DFT results

PBE gives Pd2Pt2GeSi3 (space group Pm) (uniaxially strained by -1.5% along [010]) a calculated E_gap of 0.00 eV. HSE06@PBE gives Zn2GeSiN4 (space group P21) a calculated E_gap of 4.18 eV. PBE0@PBE predicts that AlBN2 (space group P3m1) has a calculated E_gap of 6.17 eV. PBE predicts that VZr11O24 (space group Pmm2) (biaxially strained by +2% in the (001) plane) has a calculated E_gap of 0.26 eV. SCAN gives stannite Cu2ZnGeSe4 (space group I-42m) (on the lattice of Cu2ZnSnSe4) a calculated E_gap of 0.00 eV. Measurements on unstrained Cu2ZnGeSe4 (I-4) find a band gap of 1.38 eV (powder, diffuse reflectance). LDA gives CuMg3O4 (space group P2/m) a calculated E_gap of 0.00 eV. HSE06@PBE predicts that YKS2 (space group R-3m) (under biaxial strain of +3% in the (0001) plane, other dimensions fixed) has a calculated E_gap of 3.63 eV. Experimentally, YKS2 (R-3m) has a band gap of 4.01 eV (doped, band edge in photoluminescence excitation). HSE06@PBE gives Zr3Pb2BaO9 (space group Amm2) (uniaxially strained by +3% along [100]) a calculated E_gap of 4.37 eV.